DFT results

RPA@r2SCAN run on CaPtAs (P-6m2) finished: formation enthalpy = -1.02 eV/atom
HSE06 run on CsLiZnSe2 (I-4m2) finished: calculated energy gap = 2.99 eV
r2SCAN run on SnGe3C2 (P3m1), (0001) in-plane biaxial strain of +0.8% finished: cell parameter a = 3.638 Å, c = 9.004 Å, mass density = 5.801 g/cc, mean nearest-neighbor separation = 2.056 Å, shortest Sn–X distance (X in the first shell) = 2.227 Å, longest center-to-vertex distance in the Sn coordination polyhedron = 2.227 Å
r2SCAN run on PdAuO2 (P2/m) finished: density of states within about 0.4 eV of the Fermi energy = 0.274 states/eV per atom, highest phonon frequency at q = 0 for the cell used in the calculation = 581.4 cm⁻¹
r2SCAN run on BaRaCaSO6 (F-43m) finished: wavenumber of the lowest-lying optical phonon at the Brillouin zone centre (negative if imaginary) = 118.1 cm⁻¹, ε∞ (isotropic average) = 3.901, direction-averaged n(0) = 1.975, birefringence (ne − no) = 0.000
r2SCAN run on ScAlN2 (P3m1), -1% biaxial strain in the (11-20) plane finished: cell parameter a = 3.307 Å, c = 5.132 Å, mass density = 3.383 g/cc, mean nearest-neighbor separation = 1.930 Å, shortest Al–X distance (X in the first shell) = 1.868 Å, longest center-to-vertex distance in the Al coordination polyhedron = 1.983 Å
GLLB-SC run on InAlN2 (R3m), (10-10)-plane biaxial strain: +1.6%, cell clamped out of plane finished: calculated energy gap = 1.64 eV; vs experiment: Al0.5In0.5N (alloy, wurtzite, P63mc): optical gap 2.56 eV (film, sputtered on sapphire, degenerate n-type 10^20-10^21 cm-3, Burstein-Moss shifted)
BEEF-vdW run on HfZrIn (P4/nmm) finished: density of states within about 0.2 eV of the Fermi energy = 0.914 states/eV per atom
TM run on Zn2GeSiAs4 (I-42m) finished: calculated energy gap = 0.00 eV
PET-OMat-S+D3(BJ) (machine-learned potential) run on Cd2ZnSe3 (I-4m2), under an applied pressure of 3 GPa finished: κl,avg (300 K) = 2.748 W/mK, lattice thermal conductivity perpendicular to the c axis at 300 K = 3.105 W/mK, κl,avg (300 K, no isotope scattering) = 2.783 W/mK; vs experiment: Cd2ZnSe3 (alloy, P63mc) at ambient pressure: thermal conductivity 2.449 W/(m K) (295 K, photopyroelectric diffusivity and effusivity)
PET-OMat-S (machine-learned potential) run on Ga2AlSbAs2 (Cm) finished: formation enthalpy = -0.29 eV/atom
DD-r2SCANH run on Sr2CaPbS4 (P2/m) finished: calculated direct band gap = 3.850 eV
HSE06 run on Pt5Au (P4/mmm) finished: density of states within about 0.2 eV of the Fermi energy = 0.657 states/eV per atom
MACE-MPA-0 (machine-learned potential) run on Sc6NiRu2Ir3 (C2/m) finished: vt (polycrystal) = 2.776 km/s, elastic-constant Debye temperature TD = 362.6 K
LDA run on Zr2Ta2Pt (I4/mmm) finished: density of states within about 0.2 eV of the Fermi energy = 0.896 states/eV per atom
PET-MAD-S 1.6 (machine-learned potential) run on K2Na3H5 (C2/m) finished: formation enthalpy = -0.25 eV/atom